ScZrRhCu (F-43m), at 12 GPa | TM | calculated electronic band gap: 0.00 eV
Zn₃CdBe₂Te₆ (#156) | optPBE-vdW | volume per atom: 28.6 Å^3/atom
SnSiP₂ (#122) | HSE06 hybrid DFT | volume per atom: 21.4 Å^3/atom
Bi₃SbO₄F₄ (#8) | rVV10 | lowest zone-centre optic mode frequency (negative when imaginary): 48.15 1/cm
Zn₂Cd₂S₃Te (#160) | SG4 | volume per atom: 23.9 Å^3/atom
Ac2YTl3Te6 (C2/m) | HSE06 hybrid DFT | volume per atom: 38.8 Å^3/atom
CH2P4 (P1) | rVV10 | ΔEf: 0.21 eV/atom
VPd3 (Pm-3m), +0.75% uniaxial strain along [111] | r2SCAN meta-GGA (remark: not the ground state; doubtful) | net magnetization: 0.35 μ_B/atom
GaAgSSe (#24) | DFT-LDA | ΔEf: -0.48 eV/atom
InNi₅P (#123) | PBEsol+DMFT | calculated electronic band gap: 0.00 eV
HgTa₅ (#123), on the lattice of Zr5Hg | r2SCAN meta-GGA | lowest zone-centre optic mode frequency (negative when imaginary): -31.58 1/cm
GaNb₅ (#65) | PET-OMAD-S (machine-learned potential) | lowest zone-centre optic mode frequency (negative when imaginary): 92.41 1/cm
A15 SnNb₃, -1% uniaxial strain along [111] | v2-sregTM | calculated electronic band gap: 0.00 eV; vs lab value: unstrained SnNb3 (A15, Pm-3n): band gap = 0 eV (a metal, no gap)
Cd2HgSTe2 (Cm) | Stillinger-Weber (force field) | lowest zone-centre optic mode frequency (negative when imaginary): 57.34 1/cm
MoTi₂Nb₂Ta (#65) | HSE06 hybrid DFT | DOS near EF (about ±0.2 eV): 1.150 states/eV per atom
AuAg₃Ta₄Zr₄ (#107) | DFT (PBEsol) | compression modulus: 150 GPa
TaWS4 (P-6m2) | r²SCAN+D3(BJ) | volume per atom: 18.5 Å^3/atom
PdAg (#129), 2 + 2 superlattice | r²SCAN+rVV10 | calculated electronic band gap: 0.00 eV
Mg₆Se₅O (#157) | BLYP | electron band mass: 0.20 mₑ
In₂Y₂Se₃S₃ (#8) | rVV10 | directionally averaged hole effective mass (harmonic mean): 0.560 mₑ | Hill-averaged shear modulus GH: 16.96 GPa | E_Hill: 44.35 GPa | maximum phonon frequency at Γ (simulation cell): 324.5 1/cm | enthalpy of mixing ΔH_mix from the P3m1 end members YInSe₃ and YInS₃: 4.323 meV per atom | Poisson's ratio (Voigt–Reuss–Hill average): 0.307
AlCoTi (#107) | HISS | second-order elastic constant C13: 120.4 GPa | second-order elastic constant C33: 238.0 GPa | second-order elastic constant C44: 95.35 GPa | Poisson's ratio (Voigt–Reuss–Hill average): 0.263 | isotropic aggregate VP: 7.183 km/s | vt (polycrystal): 4.076 km/s
Li2SnS3 (Imm2) | HSE06 hybrid DFT | calculated electronic band gap: 2.66 eV; vs lab value: Li2SnS3 (C2/c): band gap = 2.38 eV
MoSe₃ (#182) | MS0 | volume per atom: 23.3 Å^3/atom
RhV₂Si₂ (#127), on the lattice of Ti2RhSi2 | DFT (PBEsol) | net magnetization: 0.29 μ_B/atom
diamond-cubic Ge (Fd-3m) | HSE06 hybrid DFT | calculated minimum vertical band gap: 0.834 eV
ZnCd₂BeS₄ (#160), -1.2% uniaxial strain along [11-20] | PET-OMAD-S+D3(BJ) (machine-learned potential) | total energy per atom referenced to zero strain: 0.599 meV per atom | σ (uniaxial, tension positive): -0.795 GPa
MgZn3Te3Se (Amm2) | SevenNet-l3i5 (machine-learned potential) | ΔEf: -0.60 eV/atom
TaRbO₃ (#148) | TASK | electron band mass: 2.99 mₑ
HgAg₂GeS₃Te (#8), -1.5% biaxial strain in the (001) plane | SevenNet-0 (machine-learned potential) | lowest zone-centre optic mode frequency (negative when imaginary): 22.57 1/cm
Sn₄Cu₂In (#166), +2% biaxial strain in the (11-20) plane, other dimensions held | PET-OMAD-S (machine-learned potential) | total energy per atom referenced to zero strain: 6.373 meV per atom | direction-averaged in-plane stress σip (positive for tension): 2.157 GPa
TiY₃O (#221) | DFT (PBEsol) | net magnetization: 0.21 μ_B/atom
SnHf₂ (#65) | DFT (PBEsol) | DOS near EF (about ±0.2 eV): 0.654 states/eV per atom | Hill-averaged shear modulus GH: 54.32 GPa | E_Hill: 141.4 GPa | Poisson's ratio (Voigt–Reuss–Hill average): 0.301 | isotropic aggregate VP: 3.901 km/s | vt (polycrystal): 2.079 km/s